Computed values

* vanadium(III) oxychloride (VOCl) [C2/m, #12]: rVV10 volume per atom 16.4 Å3/atom [measured: VOCl (Pmmn): volume = 16.44 Å³/atom (diffraction)]